Computed values

compound & space group & case & method & result & expt. \\
\hline
ordered EuSe$_{1.5}$S$_{0.5}$ & Imm2 & - & DFT (PBEsol) & theoretical density 6.320 g cm⁻³; mean nearest-neighbour distance 2.664 Å; lattice parameter a 4.084 Å; b 12.92 Å; unit-cell parameter c 5.705 Å; mean nearest-neighbour distance of Se 2.664 Å & - \\
bismuthinite (bismuth sulfide) & - & - & rev-vdW-DF2 & V/N 25.0 Å³ per atom & volume = 25.36 Å³/atom (diffraction) \\
PtFe$_4$(110) surface & I4/m & 13.8 Å film & r2SCAN meta-GGA & workfunction 3.73 eV & - \\
Al$_3$Au$_4$(110) surface & I4/mmm & 4.9 Å film & HSE06 hybrid DFT & workfunction 4.72 eV & - \\